Calculated properties

| formula | symmetry | case | experimental value | method | remark | result |
|---|---|---|---|---|---|---|
| MgBeSi2As4 | I-4, tetragonal | - | - | r2SCAN+rVV10 | - | atomic volume 21 A^3/atom |
| NbBr2 | C2/m, monoclinic | - | - | HSE | - | computed lowest direct bandgap 1.35 eV |
| CrB-type ScGa | - | - | - | r2SCAN+rVV10 | - | elongation of the crystal's equilibrium form 1.08; flatness of the Wulff construction 1.15; percentage area of the main crystallographic form in the equilibrium habit 49 %; area-averaged γ of the equilibrium crystal shape (ECS) 1.38 J m⁻²; E_f of a 5 nm nanoparticle -0.465 eV per atom; equilibrium morphology sphericity 0.90 |
| ReMnIr6 | P-6m2, hexagonal | - | - | r²SCAN | - | charge-current spin polarization P_j (majority spin positive) 0.00 %; lowest Drude plasma frequency in any crystal direction 4.14 eV; plasma frequency maximized over polarization directions 4.17 eV; ρ_0λ 11.6 10⁻¹⁶ Ω m²; product of bulk resistivity and mean free path along the most favourable axis 10.3 10⁻¹⁶ Ω m²; (ρλ)_max (worst axis) 12.4 10⁻¹⁶ Ω m² |
| Ca3Al2O6 | R-3, rhombohedral | - | Ca3Al2O6 (Pm-3m): volume = 13.43 Å³/atom (diffraction) | r²SCAN | - | atomic volume 14 A^3/atom |
| LaAsS | Pnma, orthorhombic | - | - | r2SCAN+rVV10 | - | atomic volume 24 A^3/atom |
| Ti3NbAl2 | P-3m1 | (11-20) surface | - | r²SCAN | - | surface energy σ 2.1 J m⁻² |
| Nb2Si | Pnma | - | - | r²SCAN | - | density 7.18 g/cm3; signed distance to the hull of all other phases (positive above) 10 meV atom⁻¹; cohesive energy (E_coh) 6.49 eV per atom; Fermi-level density of states 0.35 per eV per atom |
| LaMg6Ge2 | P-3m1, trigonal | - | - | RPBE | −0.48 eV on another face | energy of hydrogen adsorption with the revised Perdew–Burke–Ernzerhof (RPBE) functional -0.14 eV |
| MgZnSnO4 | Imma, orthorhombic | - | - | r2SCAN+rVV10 | - | shear elastic modulus 75 GPa; Young's modulus E 195 GPa |
| NbTe5 | Cmcm, orthorhombic | - | - | r²SCAN | - | formation energy -0.3 eV per atom |
| RhGe15Te8Se8 | P1, triclinic | - | - | r²SCAN | - | formation energy -0.1 eV per atom |
| YSc5Pd6 | P4/mmm, tetragonal | (1 1 0) face | - | r²SCAN | - | work function Φ 3.5 eV |
| CON2S2 | P212121 | - | - | r2SCAN+rVV10 | - | formation energy 0.2 eV per atom |
| Cu3Au4Al | I4/mmm, tetragonal | neutral Cu vacancy (VCu), Cu-rich | - | r²SCAN | - | E_f 0.2 eV |
| TlAgCdTe3 | Cm, monoclinic | - | - | r2SCAN+rVV10 | - | formation energy -0.2 eV per atom |